| formula | symmetry | case | functional | magnetic moment [μ_B/atom] | expt. |
|---|---|---|---|---|---|
| CrP₈V | C2, monoclinic | on the lattice of TiCrP8 | DFT (LDA) | 0.01 | - |
| chromous sulfide (CrS) | P6₃/mmc, hexagonal | +1.2% biaxial strain in the (0001) plane | DFT (LDA) | 0.00 | - |
| FeNi₄Ru | Pmmm, orthorhombic | - | DFT-r2SCAN | 0.86 | - |
| AsFeMn₂ | F4̄3m, cubic | -1% uniaxial strain along [111] | DFT-PBEsol | 0.75 | - |
| VMoO5 | P4/n | - | DFT-r2SCAN | 0.14 | - |
| PuSb | P4/mmm | - | OFR2 | 2.88 | PuSb (Fm-3m): saturation moment per atom 0.335 μB (magnetization along the easy [100] axis) |
| Al₄Co₅Cu | P4/mmm, tetragonal | - | DFT-r2SCAN | 0.16 | - |
| Ga₄MnNi | P4/mmm, tetragonal | on the lattice of MnNiSi4 | DFT-r2SCAN | 0.36 | - |
| Co₄FeV₃ | I4/mmm, tetragonal | - | DFT-PBEsol | 0.00 | - |
| Hf₂S₅SeV | Cm, monoclinic | at 2 GPa | DFT (LDA) | 0.11 | - |
| Co₄PdSi₅ | P4/m, tetragonal | - | HISS | 0.29 | - |
| Co₄Hf₅Nb | P4/mmm, tetragonal | - | DFT-PBEsol | 0.15 | - |